Calculated properties

- SnPb$_{4}$S$_{5}$(010) surface in Immm, d$_{slab}$ = 11.6 Å: DFT (LDA) E$_{vac}$ − E$_{CBM}$ 3.59 eV
- tungstenite (tungsten disulfide) in P6$_{3}$/mmc, atomically thin sheet, 1L nanosheet: vdW-DF-cx E$_{vac}$ − E$_{CBM}$ 3.94 eV; vs measured: WS2 (R3m): electron affinity 3.62 eV (film, 1 layer, inverse photoemission with UPS)
- Sb$_{4}$AsPS$_{4}$(010) surface in Cm, d$_{slab}$ = 5.9 Å: DFT-PBEsol E$_{vac}$ − E$_{CBM}$ 4.67 eV
- BiSb$_{3}$Te$_{6}$ in Pm, atomically thin sheet, 1L nanosheet: DFT (LDA) E$_{vac}$ − E$_{CBM}$ 4.48 eV
- Pb3S2Se in C2/m, (100) surface, 19.3 Å film: DFT-PBEsol E$_{vac}$ − E$_{CBM}$ 3.97 eV
- Sn2SiGe3 in P3m1, (11-20) surface, 8.4 Å film, hydrogen-capped: DFT-PBE E$_{vac}$ − E$_{CBM}$ 3.58 eV
- beta-tin nitride(0001) surface, d$_{slab}$ = 8.6 Å: DFT-PBEsol E$_{vac}$ − E$_{CBM}$ 5.74 eV
- As2Sb2SeTe5 in Pm, sheet, 2 layers: DFT-HSE06 (remark: doubtful) E$_{vac}$ − E$_{CBM}$ 4.04 eV
- indium antimonide-I(110) surface, d$_{slab}$ = 7.0 Å: DFT-r2SCAN E$_{vac}$ − E$_{CBM}$ 4.36 eV; vs measured: electron affinity 4.59 eV (single crystal, (110) face, photoelectric threshold minus gap)
- SnPbSeTe(11-20) surface in R3m, d$_{slab}$ = 8.8 Å: DFT-PBEsol E$_{vac}$ − E$_{CBM}$ 3.90 eV
- indium(I) iodide(001) surface in Cmcm, d$_{slab}$ = 11.7 Å: HSE06@PBE E$_{vac}$ − E$_{CBM}$ 3.34 eV
- MoWS$_{2}$Se$_{2}$ in Pm, atomically thin sheet, 2L: rev-vdW-DF2 (remark: doubtful) E$_{vac}$ − E$_{CBM}$ 5.16 eV
- CdBaPF(100) surface in P4/nmm, d$_{slab}$ = 8.7 Å: DFT-HSE06 E$_{vac}$ − E$_{CBM}$ 2.25 eV
- ScAlN2 in R-3m, (11-20) surface, 7.6 Å film: DFT (LDA) E$_{vac}$ − E$_{CBM}$ 3.37 eV
- alpha-cadmium sulfate(100) surface, d$_{slab}$ = 13.0 Å: DFT-PBE E$_{vac}$ − E$_{CBM}$ 4.56 eV
- wurtzite aluminum arsenide(11-20) surface, d$_{slab}$ = 6.0 Å: RPBE E$_{vac}$ − E$_{CBM}$ 4.22 eV; vs measured: AlAs (zincblende, F-43m): electron affinity 3.5 eV (298 K)
- hexagonal indium nitride(11-20) surface, d$_{slab}$ = 7.2 Å: r²SCAN0 E$_{vac}$ − E$_{CBM}$ 4.29 eV; vs measured: InN (P63mc): electron affinity 5.8 eV (approximate)
- GaAl4Sb5 in Imm2, (100) surface, 6.5 Å film: DFT-HSE06 E$_{vac}$ − E$_{CBM}$ 4.68 eV
- TiCs$_{2}$BrICl$_{4}$(100) surface in I4mm, d$_{slab}$ = 7.4 Å: B3LYP E$_{vac}$ − E$_{CBM}$ 4.06 eV
- HfO2 in P42/nmc, (100) surface, 7.1 Å film: DFT-PBEsol E$_{vac}$ − E$_{CBM}$ 2.05 eV; vs measured: HfO2 (phase not stated): electron affinity 2.7 eV
- Y$_{2}$CSe, thin (11-20)-oriented layer, ca. 7 Å thick, in the ordered crystal's own setting, outermost Se sites occupied by S: DFT-PBEsol E$_{vac}$ − E$_{CBM}$ 2.47 eV
- alpha-quartz GeO2 in P3221, (0001) surface, 9.5 Å film: AM05 E$_{vac}$ − E$_{CBM}$ 4.80 eV
- InGa2N3 in Imm2, (010) surface, 20.0 Å film: rev-vdW-DF2 E$_{vac}$ − E$_{CBM}$ 5.41 eV
- Al2AsBi in P3m1, (11-20) surface, 8.6 Å film: DFT-PBE E$_{vac}$ − E$_{CBM}$ 3.67 eV
- stishovite (silica) in P4$_{2}$/mnm, (110)-oriented surface, d$_{slab}$ = 14.8 Å: DFT (LDA) E$_{vac}$ − E$_{CBM}$ 4.29 eV; vs measured: SiO2 (phase not stated): electron affinity 0.9 eV
- r-boron nitride in R3m, atomically thin sheet, 2L: DFT-r2SCAN (remark: doubtful) E$_{vac}$ − E$_{CBM}$ 1.02 eV; vs measured: BN (cubic, F-43m): electron affinity -0.3 eV
- hexagonal lanthanum oxysulfide(11-20) surface in P-3m1, d$_{slab}$ = 8.0 Å: HSE06@PBE E$_{vac}$ − E$_{CBM}$ 1.13 eV
- ZrMgSb$_{2}$(11-20) surface in R-3m, d$_{slab}$ = 4.0 Å: DFT-PBE E$_{vac}$ − E$_{CBM}$ 4.00 eV
- AlGa$_{2}$InS$_{6}$ in Cm, atomically thin sheet, 2L: PBE+D3(BJ) (remark: doubtful) E$_{vac}$ − E$_{CBM}$ 5.34 eV
- In2PAs in R3m, (11-20) surface, 8.6 Å film: PBE+D3(BJ) E$_{vac}$ − E$_{CBM}$ 4.08 eV
- cesium hexafluorosilicate(110) surface in Fm-3m, d$_{slab}$ = 12.5 Å: HSE06@PBE E$_{vac}$ − E$_{CBM}$ 1.06 eV
- chalcopyrite CuGaSe2 in I-42d, (110) surface, 8.0 Å film: DFT-PBE E$_{vac}$ − E$_{CBM}$ 4.15 eV; vs measured: CuGaSe2 (I-42d): electron affinity 4 eV